Computed values

compound & symmetry & case & experiment & functional & result \\
\hline
MnHfP & No. 62 & - & saturation moment per atom 0.6667 μB (orthorhombic TiNiSi-type, 2 K, magnetometry) & PBE & highest magnetic moment on any atom 1.89 μB; magnetization 0.52 T; Fermi-level spin polarization magnitude 14 %; magnetic energy difference ΔE = E$_{other}$ − E$_{FM}$ (lowest-energy other order) 26 meV per magnetic atom \\
CrLi$_2$F$_6$ & No. 136 & - & - & r2SCAN+rVV10 & ΔE for F$_2$ release 3.59 eV per molecule; first-stage gravimetric F$_2$ release capacity 10.6 % \\
Cr$_2$ScK$_4$F$_{12}$ & No. 43 & - & - & r2SCAN+U & highest magnetic moment on any atom 3.09 μB; magnetization 0.00 T; magnetic energy difference ΔE = E$_{other}$ − E$_{FM}$ (lowest-energy other order) -6.4 meV per magnetic atom \\
PbCdOF2 & Cmcm & - & - & r2SCAN+rVV10 & formation enthalpy -2.07 eV per atom \\
ordered Mg$_{0.8}$Zn$_{0.2}$O & No. 87 & NM calculation & - & r²SCAN & volume per atom 9.4 Å³ per atom \\
PdRuP & No. 216 & - & - & r²SCAN & net spin moment 0.00 μ_B/atom \\
TlCs$_3$TeS & No. 31 & - & - & optB86b-vdW & volume per atom 40.1 Å³ per atom \\
BeCu$_4$Ti & No. 187 & - & - & r²SCAN & density 7.24 g/cm^3; energy above the lowest-energy combination of other phases 97 meV atom⁻¹; cohesive energy per atom 4.04 eV per atom; electronic DOS g(E$_F$) 0.59 per eV per atom \\